First-principles data

formula & symmetry & functional & remark & highest zone-center phonon [cm-1] & experimental value \\
\hline
antifluorite magnesium silicide & - & PBE0 & without LO-TO splitting & 283 & highest zone-centre phonon 266.9 cm⁻¹ (300 K, infrared-active TO mode) \\
calcite-type iron borate & - & PBE0 & without LO-TO splitting & 1248 & - \\
gamma-copper(I) bromide & - & AM05 & without LO-TO splitting & 135 & highest zone-centre phonon 135 cm⁻¹ (77 K, inelastic neutron scattering) \\
NaCl-type rubidium bromide & - & rVV10 & without LO-TO splitting & 96 & RbBr (Fm-3m): highest zone-centre phonon 88 cm⁻¹ (film, far-infrared transmission) \\
TbMnO3 & Pnma & DFT (PBEsol) & without LO-TO splitting & 637 & highest zone-centre phonon 612.2 cm⁻¹ (powder, polarized micro-Raman at room temperature) \\
CdSiP2 & I-42d & vdW-DF-cx & without LO-TO splitting & 474 & - \\
ilmenite-type nickel titanate & - & DFT (LDA) & without LO-TO splitting & 659 & highest zone-centre phonon 705 cm⁻¹ (powder, Raman spectroscopy) \\
zircon-type neodymium vanadate & - & B3LYP & without LO-TO splitting & 898 & highest zone-centre phonon 871 cm⁻¹ (zircon, single crystal, 298 K, A1g, highest Raman-active mode) \\
bismuth telluroiodide (BiTeI) & #156 & PBE+D3 & without LO-TO splitting & 151 & highest zone-centre phonon 150 cm⁻¹ (trigonal layered ambient-pressure phase, single crystal, polarised Raman spectroscopy) \\
3C-silicon carbide & - & vdW-DF2 & without LO-TO splitting & 749 & highest zone-centre phonon 797.5 cm⁻¹ (3C (zinc blende), 292 K, FTIR reflectance) \\
portlandite calcium hydroxide & - & revTPSS & without LO-TO splitting & 3668 & highest zone-centre phonon 3640 cm⁻¹ (portlandite, powder, FTIR transmittance in KBr pellet) \\
monoclinic GaTe & C2/m & PET-OMAD, harmonic, on a structure that the potential relaxed and DFT didn't & without LO-TO splitting & 274 & highest zone-centre phonon 284 cm⁻¹ (Raman scattering) \\